Simulation summary

TiReS2Se2 [P-6m2] was studied in PBE+D3(BJ), where its density of states within about 0.2 eV of the Fermi energy equals 0.566 states/eV per atom. Within DFT-r2SCAN, La<sub>2</sub>Mn<sub>3</sub>AuSi<sub>4</sub> [P-4m2] is found to have a density of states within about 0.2 eV of the Fermi energy of 0.341 states/eV per atom, a spin polarisation near the Fermi level of -12.20 % and a maximum spin magnetic moment on a single atom of 3.791 μB. Within GLLB-SC, wurtzite-derived ZnSiN<sub>2</sub> (-3% uniaxial strain along [001]) is found to have a hole effective mass (harmonic mean over directions) of 1.298 mₑ. ScNi<sub>2</sub> [Fd-3m] (+1.8% shear strain between [110] and [001]) was studied in DFT-PBEsol, where its density of states within about 0.2 eV of the Fermi energy equals 0.715 states/eV per atom, its ΔE vs. the undeformed cell equals 1.143 meV atom⁻¹ and its shear stress σ<sub>s</sub> equals 1.545 GPa. Within DFT-PBE, ordered Cd<sub>0.5</sub>Hg<sub>0.5</sub>S [R3m] is found to have a lowest optical phonon frequency at Γ (imaginary shown as negative) of 30.81 cm-1. Within DFT-PBEsol, In<sub>6</sub>AlAs<sub>7</sub> [I-4m2] (-1.5% uniaxial strain along [110]) is found to have an average Poisson strain of 0.544 %. Within DFT-PBEsol, Ba<sub>2</sub>AgO<sub>6</sub>I [Fm-3m] (at 9 GPa) is found to have a cell parameter a of 8.220 Å, a ρ<sub>calc</sub> of 7.241 g cm⁻³, an average nearest-neighbour interatomic distance of 2.131 Å, a distance from barium to the closest atom in its first coordination shell of 2.910 Å, a distance from Ba to its farthest first-shell neighbor of 2.910 Å and a volume change of -6.899 %. Within GLLB-SC, ordered CdS<sub>0.75</sub>Se<sub>0.25</sub> [P3m1] (-0.5% biaxial strain in the (0001) plane) is found to have a hole effective mass (harmonic mean over directions) of 0.424 mₑ. Within DFT-PBE, Ag4CuNiSn2 [Pm] (-3.6% biaxial strain in the (010) plane, other dimensions held) is found to have a theoretical energy band gap of 0.00 eV. Within DFT (LDA), B<sub>2</sub>NSb [P-6m2] is found to have an atomic volume of 14.5 Å^3/atom. B2 MgAu [Pm-3m] (+3% biaxial strain in the (111) plane) was studied in revPBE+D3(BJ), where its atomic volume equals 17.5 Å^3/atom. In experiments on unstrained MgAu (Pm-3m), the volume is 17.48 Å³/atom (diffraction). Ti2CuAl [Cmmm] (+2.4% uniaxial strain along [100]) was studied in DFT-PBEsol, where its atomic volume equals 14.9 Å^3/atom.